First-principles data

Q: What does HSE06 give for WO3 (Ima2, #46)?
A: The theoretical direct band gap is 3.00 eV.
When WO3 (P21/c) is measured, the smallest direct gap is 3.5 eV (direct optical gap, photoelectrochemical).

Q: What does HSE06 give for Rb2Cu2TiS4 (P42/mcm, #132)?
A: The theoretical direct band gap is 3.00 eV.

Q: What does HSE06 give for AsSeI (P212121, #19)?
A: The theoretical direct band gap is 2.10 eV.

Task: estimate the HSE06 result for Cs2PdCl4F (I4/mmm, #139).
Answer: theoretical direct band gap 1.82 eV

Task: estimate the HSE06 result for Cs2KNaTe2 (Cmcm, #63).
Answer: theoretical direct band gap 2.54 eV

Q: What does HSE06 give for As2Te2Se (R-3m, #166)?
A: The theoretical direct band gap is 0.78 eV.

Q: What does HSE06 give for In2AlAsTe3 (Pm, #6)?
A: The theoretical direct band gap is 0.48 eV, the density ρ is 5.23 g cm⁻³ and the energy above the convex hull of competing phases is 34 meV per atom.

Q: What does r²SCAN give for AuAsI4 (C2, #5)?
A: The theoretical direct band gap is 1.86 eV.

Q: What does HSE06 give for In2PSBr (P3m1, #156)?
A: The theoretical direct band gap is 1.24 eV.

Task: estimate the HSE06 result for Rb2Zn2TeS4 (C2/m).
Answer: theoretical direct band gap 2.75 eV

Task: estimate the HSE06 result for HgSnF6 (R-3, #148).
Answer: theoretical direct band gap 4.52 eV

Q: What does HSE06 give for TlInSiS4 (I222, #23)?
A: The theoretical direct band gap is 3.47 eV and the theoretical band gap including spin-orbit coupling is 3.25 eV.

Q: What does HSE06 give for CsSbN2 (C2/c, #15)?
A: The theoretical direct band gap is 2.58 eV.

Task: estimate the HSE06 result for NbSbO4 (Pnna, #52).
Answer: theoretical direct band gap 3.75 eV
Experimentally, NbSbO4 (Pna21) has a band gap of 3.1 eV (powder, diffuse reflectance).

Task: estimate the HSE06 result for Na2CaTeBr2 (I4/mmm).
Answer: theoretical direct band gap 3.20 eV

Q: What does HSE06 give for ilmenite-type ZnSiO3 (R-3, #148)?
A: The theoretical direct band gap is 6.15 eV, the density ρ is 5.24 g cm⁻³ and the energy above the convex hull of competing phases is 142 meV per atom.
As measured, it has a density of 5.253 g/cm³ (ilmenite, X-ray density, powder X-ray diffraction).

Task: estimate the HSE06 result for YAgO2 (P63/mmc, #194).
Answer: theoretical direct band gap 4.34 eV, density ρ 5.75 g cm⁻³ and energy above the convex hull of competing phases -21 meV per atom

Q: What does HSE06 give for KThNbO5 (P4/nmm, #129)?
A: The theoretical direct band gap is 5.78 eV.

Task: estimate the HSE06 result for Li4FeAs2 (Pma2).
Answer: theoretical direct band gap 1.62 eV and density ρ 3.57 g cm⁻³

Q: What does HSE06 give for Na2CuBN2 (P-3m1)?
A: The theoretical direct band gap is 2.48 eV and the density ρ is 2.48 g cm⁻³.

Task: estimate the HSE06 result for Na2SrSbH (Pmma, #51).
Answer: theoretical direct band gap 1.72 eV and theoretical band gap including spin-orbit coupling 0.85 eV

Task: estimate the HSE06 result for RbIn(CO3)2 (R-3, #148).
Answer: theoretical direct band gap 5.86 eV and density ρ 3.73 g cm⁻³

Q: What does HSE06 give for Rb2SrGeSe4 (P21212, #18)?
A: The theoretical direct band gap is 2.70 eV.

Q: What does HSE06 give for NaZr2N3 (C2/m, #12)?
A: The theoretical direct band gap is 1.82 eV.